Pb₄SnSeTe₄ [#44] was studied in PET-OMat-S (machine-learned potential), where its lowest zone-center optical phonon frequency (negative if imaginary) equals -39.58 cm-1.

When unstrained MgGeO3 (Pbca) is measured, the optical gap is 5.68 eV (polycrystal, 295 K, diffuse reflectance). MgGeO₃ [#155] (-1.6% biaxial strain in the (11-20) plane) was studied in PBE+D3, where its calculated lowest direct bandgap equals 3.235 eV.

A free-standing 2D crystal of CdI₂ (+3% biaxial strain in its plane) was studied in r²SCAN, where its electron band mass equals 0.51 m0.

Within SCAN, Cu₂AuAl [#216] (on the lattice of Cu2AuSn) is found to have a D(E) averaged from about 0.2 eV below to about 0.2 eV above E_F of 0.276 states/eV per atom and an average Fermi velocity of 12.27 10⁵ m/s.

CaAl2Si2-type BaMg₂As₂ [#164] was studied in revPBE, where its calculated lowest direct bandgap equals 1.470 eV.

Within HSE06@PBE, W3MoTe8 [P-6m2] (-1.2% uniaxial strain along [11-20]) is found to have a calculated bandgap energy of 1.09 eV.

NbVO₄ [#65] (+1.5% uniaxial strain along [001]) was studied in GGA-PBEsol, where its total magnetic moment per atom equals 0.31 Bohr magnetons per atom.

Within GGA-PBEsol, TaV₇N₈ [#42] is found to have a V/N of 8.7 Å³ per atom.

PbSi₄C₅ [#82] was studied in SevenNet-l3i5 (machine-learned potential), where its B_0 equals 180 GPa.

Within PBEsol+U, Pr₂NiTiO₆ [#225] is found to have a calculated bandgap energy of 0.00 eV.

Within GGA-PBEsol, AgCuCoSn [#216] is found to have a total magnetic moment per atom of 0.15 Bohr magnetons per atom.

Ni3CdGe4S8 [Pm] was studied in r²SCAN (remark: doubtful), where its D(E) averaged from about 0.4 eV below to about 0.4 eV above E_F equals 0.391 states/eV per atom, its spin polarization near the Fermi level equals -24.68 % and its maximum site-projected spin moment equals 1.002 Bohr magnetons.

Within GGA-PBEsol, SrCaTiSnO₆ [#47] (at 10 GPa) is found to have a distance from Sr to its farthest first-shell neighbor of 2.766 Å and a ΔV/V_0 of -5.000 %.

Li2ClBr [P3m1] (+2% biaxial strain in the (0001) plane) was studied in revPBE+D3(BJ) (remark: without LO-TO splitting), where its highest-frequency Γ mode without LO–TO splitting equals 372 cm-1.

Li₂HfWO₆ [#83] was studied in PET-MAD-S 1.6 (machine-learned potential) (remark: without LO-TO splitting), where its highest-frequency Γ mode without LO–TO splitting equals 907 cm-1.

Ti₃V₂CN₄ [#166] was studied in r2SCAN+rVV10, where its D(E) averaged from about 0.2 eV below to about 0.2 eV above E_F equals 0.468 states/eV per atom.